DFT results

Calculations on GaBP2 (P-4m2) with RPA@r2SCAN yield a formation energy of -0.3 eV/atom.

With BLYP, we obtain for Zn2Cd2SeTe3 (Amm2) (remark: doubtful: it includes the strain energy of another functional's geometry) a formation energy of -0.5 eV/atom.

Calculations on Li2YScS4 (P2/m) with hybrid DFT (HSE06) yield a calculated E_g of 2.6 eV.

Calculations on 1T-PtSe2 (P-3m1) ((0001) plane strained biaxially by +0.75%) with r2SCAN+D3(BJ) yield a lowest zone-centre optic mode frequency (negative when imaginary) of 173.8 1/cm.

Calculations on EuNi5 (P6/mmm) with DFT (PBEsol) yield a formation energy of -0.2 eV/atom.

Calculations on ordered RbMg0.5Cd0.5F3 (Fm-3m) with hybrid DFT (HSE06) yield a calculated lowest direct band-gap energy E_dir of 7.140 eV.

Calculations on SnNi3Au3In3 (P3m1) with vdW-DF-C09 yield a density of states within about 0.2 eV of the Fermi energy of 0.491 states/eV per atom.

Calculations on Mo2B (P-31m) with SevenNet-l3i5 (machine-learned potential) yield a mean atomic volume of 13 Å^3/atom. In the lab, Mo2B (I4/mcm) shows a volume of 12.15 Å³/atom (diffraction).

Calculations on InB6As7 (R3) with DFT (PBEsol) yield a bulk elastic modulus of 119 GPa.

Calculations on CdSiP2 (I-42d) with TASK yield a hole effective mass (harmonic mean over directions) of 0.323 mₑ. In experiments on it, the hole mass is 0.7 m_e (chalcopyrite).

Calculations on Mg2PbHg4Te7 (R3m) with DFT (PBEsol) yield a mean atomic volume of 36 Å^3/atom.

With r2SCAN+D3(BJ), we obtain for Hf3S5Te (P3m1) ((0001) plane strained biaxially by +1.2%) a mean atomic volume of 24 Å^3/atom.

With MACE-MPA-0 (machine-learned potential), we obtain for Sc4AsTeSeS (Imma) (Imma order with 50% unlike pairs) a mean atomic volume of 21 Å^3/atom.

With PET-OMat-S (machine-learned potential), we obtain for AgCo4MnSe8 (F-43m) a mean atomic volume of 19 Å^3/atom.

With vdW-DF2, we obtain for TlCdCrI6 (P312) a hole effective mass (harmonic mean over directions) of 0.840 mₑ and a maximum atom-resolved spin moment of 2.958 Bohr magnetons.

With LAK, we obtain for Pb2GeO4 (I4/mmm) a threshold energy for strong absorption (10 per micrometer) of 3.700 eV, a reflectivity R(λ = 589 nm) of 19.01 %, a n at 589 nm of 2.546, an optical extinction coefficient at a wavelength of 589 nm of 0.000, a n at 193 nm of 2.653 and an optical extinction coefficient at a wavelength of 193 nm of 1.533.

With DFT (PBEsol), we obtain for NpCuTe2 (P21/c) (remark: doubtful) an a-axis length of 6.414 angstrom.

With DFT (PBEsol), we obtain for Au5Sn (R32) ((11-20) plane strained biaxially by -4.5%) (remark: doubtful) an E_strain of 26.31 meV/atom.

Calculations on C26H28N4O2 (P21/c) (at 0.5 GPa) with HSE06+D3(BJ) (remark: doubtful: the cell isn't fully relaxed) yield a mean atomic volume of 9 Å^3/atom. Experimentally, C26H28N4O2 (P21/c) at ambient pressure has a volume of 9.32 Å³/atom (243 K, diffraction).

Calculations on antiperovskite Ba3SnO (Pm-3m) ((001) plane strained biaxially by +3%) with DFT (PBEsol) yield an E_strain of 13.65 meV/atom and an average in-plane stress (tensile positive) of 2.216 GPa.

Calculations on ZrV2C2 (Immm) with WC yield a mean atomic volume of 12 Å^3/atom.

With DFT (r2SCAN), we obtain for Be2C3 (Pnnm) a formation energy of 0.2 eV/atom.

Calculations on Sr3Fe2O4Cl2 (I4/mmm) with hybrid DFT (HSE06) yield a mean atomic volume of 16 Å^3/atom.

With r2SCAN+D3(BJ), we obtain for C5H4Br2OS2 (C2/c) (at a pressure of 1 GPa) a hole effective mass (harmonic mean over directions) of 0.961 mₑ.

With hybrid DFT (HSE06), we obtain for Ca2TaO3 (C2/m) (remark: doubtful: a missing or small moment may come from starting with too little spin, or none) a calculated E_g of 0.0 eV.

Calculations on TaMnCoAl (F-43m) with PET-OMat-S+D3(BJ) (machine-learned potential) yield a bulk elastic modulus of 222 GPa.

Calculations on FePt3Ni12 (P4/mmm) with MGGAC yield a density of states within about 0.4 eV of the Fermi energy of 0.923 states/eV per atom, a spin polarisation near the Fermi level of -68.06 % and a maximum atom-resolved spin moment of 3.208 Bohr magnetons.

Calculations on Sb3InTe6 (R3m) with N12 yield a calculated E_g of 0.0 eV.

With PET-MAD-S 1.6 (machine-learned potential), we obtain for MgZr2Mo (P4/mmm) (under uniaxial strain of +1.5% in the [001] direction) a mean atomic volume of 21 Å^3/atom.

With PET-OMat-S (machine-learned potential), we obtain for Cu2FeAlO4 (P-3m1) (+3% biaxial strain parallel to (10-10), zero out-of-plane strain) an E_strain of 19.21 meV/atom and an average in-plane stress (tensile positive) of 6.077 GPa.

Calculations on Sr4In2Zn6Sn3Ge5 (Fmm2) (-1.5% biaxial strain in the (001) plane) with PET-OMat-S (machine-learned potential) yield an E_strain of 2.207 meV/atom and an average in-plane stress (tensile positive) of -0.976 GPa.

With DFT (r2SCAN), we obtain for Mg3Sn2S2Te3 (R3m) a formation energy of -0.8 eV/atom.